We ran GW (G₀W₀@PBE) on CsBr (Fm-3m) (on the lattice of CsCl) and found that its computed minimum direct energy gap is 6.978 eV. As measured, unstrained CsBr (Pm-3m) has a band gap of 7.3 eV.

When IrO2 (P42/mnm, #136) (P = 8 GPa) is calculated with PBEsol, the a-axis lattice constant is 4.437 Å, the length of lattice vector c is 3.151 Å, the mass density is 12.00 g/cc, the mean NN distance is 1.940 Å, the shortest Ir–X distance (X in the first shell) is 1.940 Å and the largest Ir–ligand distance in the first coordination shell is 1.979 Å. Experiment gives IrO2 (rutile, P42/mnm) at ambient pressure a = 4.49, c = 3.14 Å. Experiment gives IrO2 (tetragonal, P42/mnm) at ambient pressure a density of 11.7 g/cm³ (298 K).

We ran PBE on L21 Co2FeAl (+1% strain applied along the [001] axis) and found that its magnetization M is 1.25 μB per atom. Experimentally, unstrained Co2FeAl (Heusler, Fm-3m) has a saturation moment per atom of 1.3 μB (polycrystal, 4.2 K, SQUID magnetometry).

When HfZrO4 (P4/mmm) is calculated with r2SCAN, the static dielectric constant ε_0 is 37.3. In the lab, Hf0.5Zr0.5O2 (alloy, Pca21) shows a static permittivity of 33.66 (at 100 kHz, 12 nm ALD ferroelectric film between TiN electrodes, annealed at 500 °C, from butterfly-shaped voltage sweep, capacitance-voltage).

When Ni4GeSi3 (Pm, #6) (under biaxial strain of -0.8% in the (001) plane) is calculated with MACE-MPA-0 (machine-learned potential), the strain-induced change in total energy is 1.193 meV atom⁻¹ and the mean in-plane stress (negative in compression) is -1.938 GPa.

When Sn2OF2 (C2/m, #12) (under biaxial strain of +1.6% in the (100) plane) is calculated with rev-vdW-DF2, the a-axis lattice constant is 9.094 Å, the b-axis lattice constant is 8.032 Å, the length of lattice vector c is 5.262 Å, the mass density is 5.089 g/cc, the mean NN distance is 2.136 Å and the shortest O–X distance (X in the first shell) is 2.082 Å. In the lab, Sn2OF2 (C2/m) shows a = 9.296, b = 8.076, c = 5.074 Å (diffraction structure determination, on the paper's own axes). In the lab, unstrained Sn2OF2 (C2/m) shows a density of 5.11 g/cm³ (single crystal, measured density).

When InAlSb2 (P3m1, #156) is calculated with PET-OMat-S (machine-learned potential), the formation energy per atom is -0.11 eV/atom.

When InGa3As2Sb2 (Pm, #6) (under biaxial strain of -3% in the (001) plane) is calculated with PBEsol, the a-axis lattice constant is 6.738 Å, the b-axis lattice constant is 4.105 Å, the length of lattice vector c is 7.476 Å, the mass density is 5.761 g/cc, the mean NN distance is 2.493 Å and the shortest Sb–X distance (X in the first shell) is 2.585 Å.

When Mn5Fe5B4Si2 (Cm) is calculated with PBEsol, the atomic volume is 9.5 Å³/atom.

When a two-dimensional (2D) nanosheet of HfZrN2Br2 (uniaxial ΔL/L_0 = +1.5% along the in-plane direction orthogonal to a shortest lattice vector) is calculated with LDA, the direction-averaged hole mass m_h (harmonic mean) is 1.506 m₀, the strain-induced change in total energy is 1.709 meV atom⁻¹ and the uniaxial stress (tension positive) is 2.138 N/m.

When Ge13Si (R3m, #160) is calculated with PBEsol0, the computed minimum direct energy gap is 1.324 eV.

We ran rigid-ion Morse (force field) on BaSrTi2O6 (Cm, #8) (-1.5% strain applied along the [010] axis) (remark: doubtful) and found that its strain-induced change in total energy is 1.306 meV atom⁻¹ and its uniaxial stress σ (positive in tension) is -2.294 GPa.

When KLaSn2O6 (P4/mmm, #123) is calculated with MACE-MPA-0 (machine-learned potential), the G_Hill is 82.00 GPa, the VRH Young's modulus is 207.6 GPa, the polycrystalline Poisson's ratio ν (Hill average) is 0.266, the longitudinal acoustic velocity (polycrystalline average) is 6.464 km s⁻¹, the v_t (polycrystal) is 3.652 km s⁻¹ and the θ_D from the mean sound velocity is 504.0 K.

We ran PBE+D3(BJ) on AuGaF4 (Cmmm) (remark: doubtful: the gap is so narrow that the bands may be inverted) and found that its direction-averaged hole mass m_h (harmonic mean) is 1.984 m₀.

We ran PBEsol on ErNbO4 (I-4m2, #119) (under biaxial strain of -2% in the (001) plane) and found that its computed electronic band gap is 0.00 eV.

When SiGe (Imm2, #44) is calculated with r²SCAN+rVV10, the bulk elastic modulus is 87 GPa.